Hf$_2$ZrS$_2$Se$_4$ in C2/m, -2% biaxial strain in the (001) plane; mBJ; computed smallest direct gap: 1.090 eV
scandium aluminum nitride ScAl$_5$N$_6$ in P3m1, +3% biaxial strain in the (0001) plane, other dimensions held; r2SCAN; computed smallest direct gap: 3.463 eV
silver cadmium indium sulfide AgCd$_2$InS$_4$ in I-42m; r2SCAN+D3(BJ)-ATM; computed smallest direct gap: 1.133 eV
Mg$_3$Zn$_3$S$_2$Se$_4$ in Cm, +2% uniaxial strain along [010]; HSE06; computed smallest direct gap: 3.015 eV; energy relative to the unstrained structure: 1.856 meV per atom; applied uniaxial stress (σ > 0 for tension): 1.254 GPa
As$_2$SSe$_2$ in R-3m; optB86b-vdW; computed smallest direct gap: 0.324 eV
scandium gallium aluminum nitride ScGaAl$_2$N$_4$ in R3m, +2.25% biaxial strain in the (0001) plane; HSE06; computed smallest direct gap: 3.705 eV
platinum dioxide in R-3m; LDA+U; computed smallest direct gap: 1.857 eV
hexagonal chromium disilicide, -3.6% uniaxial strain along [0001], other dimensions held; HSE06; computed smallest direct gap: 1.427 eV; vs measured: unstrained CrSi2 (P6222): smallest direct gap = 0.67 eV (optical absorption)
Ca6S5Se in C2/m, at 8 GPa; HSE06; computed smallest direct gap: 3.781 eV
radium gallium hydride RaGa$_2$H$_6$ in R3m; GAM; computed smallest direct gap: 2.499 eV
rock-salt MgSe in Fm-3m, -3% uniaxial strain along [111], other dimensions held; GLLB-SC; computed smallest direct gap: 4.493 eV; vs measured: unstrained MgSe (zinc blende, F-43m): band gap = 4.05 eV (300 K)
silver cadmium tin selenide Ag$_2$CdSnSe$_4$ in I-42m; HSE06; computed smallest direct gap: 0.775 eV
Sn2HfSiO6 in R3, -3% biaxial strain in the (0001) plane, other dimensions held; HSE06; computed smallest direct gap: 3.859 eV
4H-silicon carbide, -1% biaxial strain in the (11-20) plane; PBEsol+D3; computed smallest direct gap: 3.251 eV; vs measured: unstrained SiC (3C, F-43m): smallest direct gap = 6.0 eV (298 K)
K2AlTlTe4 in I-42m; LDA; computed smallest direct gap: 0.703 eV
In$_2$Al$_5$As$_5$P$_2$ in R3m; HISS+SOC; computed smallest direct gap: 2.116 eV
Ag$_2$HgGeTe$_4$ in I-4; r2SCAN (remark: doubtful: the gap is so narrow that the bands may be crossed or inverted); computed smallest direct gap: 0.090 eV
InAl$_2$P$_2$Sb in Cm, +1.2% uniaxial strain along [100]; HSE06; computed smallest direct gap: 1.699 eV
aluminum nitride in Fm-3m, +1.2% shear strain between [110] and [001]; HSE06; computed smallest direct gap: 7.244 eV; vs measured: AlN (F-43m): smallest direct gap = 5.93 eV (film, spectroscopic ellipsometry)
Hf$_2$TiS$_5$Se in Cm, +4.5% uniaxial strain along [100]; HSE06+D3(BJ); computed smallest direct gap: 1.147 eV; energy relative to the unstrained structure: 4.797 meV per atom; applied uniaxial stress (σ > 0 for tension): 1.487 GPa
rubidium copper vanadium sulfide RbCu$_2$VS$_4$ in Ama2, +2.25% shear strain between [100] and [010]; HSE06; computed smallest direct gap: 2.271 eV; energy relative to the unstrained structure: 0.223 meV per atom; shear stress τ: 0.137 GPa; vs measured: unstrained RbCu2VS4 (Ama2): band gap = 1.45 eV (optical measurement)
indium gallium phosphide In$_2$GaP$_3$ in P3m1, -1.5% biaxial strain in the (0001) plane; HSE06; computed smallest direct gap: 1.484 eV
AcF$_2$I in P-3m1, -0.8% uniaxial strain along [1-100]; HSE06+D3(BJ); computed smallest direct gap: 5.308 eV; energy relative to the unstrained structure: 0.418 meV per atom; applied uniaxial stress (σ > 0 for tension): -0.724 GPa
r-boron nitride, +3% uniaxial strain along [11-20]; LDA; computed smallest direct gap: 4.469 eV; vs measured: BN (hexagonal (h-BN), P63/mmc): smallest direct gap = 6.45 eV (film, doped, 300 K, photocurrent excitation spectroscopy)
Sr$_2$Na$_2$AsPO$_8$ in Amm2; HSE06; computed smallest direct gap: 5.518 eV
Cs$_2$Ga$_2$As$_2$O in C2/m; PBEsol; computed smallest direct gap: 1.077 eV
lead magnesium tin telluride Pb$_2$MgSnTe$_4$ in P2/m; r2SCAN0; computed smallest direct gap: 1.442 eV
germanium selenide in I4/m; HSE06; computed smallest direct gap: 1.727 eV; vs measured: GeSe (Pnma): smallest direct gap = 1.15 eV (single crystal, room-temperature absorption)
MgCdS2 in I-42d; r2SCAN+D3(BJ)-ATM; computed smallest direct gap: 2.754 eV
calcium magnesium antimonide CaMg$_5$Sb$_4$ in P-3m1; r2SCAN; computed smallest direct gap: 1.759 eV
ordered SrTe$_{0.25}$Se$_{0.75}$ in P4/mmm; DSH; computed smallest direct gap: 3.399 eV
ordered CdS$_{0.5}$Te$_{0.5}$ in P-4m2; WC; computed smallest direct gap: 0.401 eV